Computed values

## PbSb2O6-type nickel antimonate, under 4.5 GPa pressure
DFT-HSE06 results
maximum atom-resolved spin moment: 1.772 μB
observed: NiSb2O6 (P42/mnm) at ambient pressure: ordered moment 1.6 μB (for Ni, 1.5 K, neutron powder diffraction)

## Ba3Tb2O5Cl2 (space group I4/mmm), +1.2% biaxial strain in the (110) plane
DFT-HSE06 results
maximum atom-resolved spin moment: 5.859 μB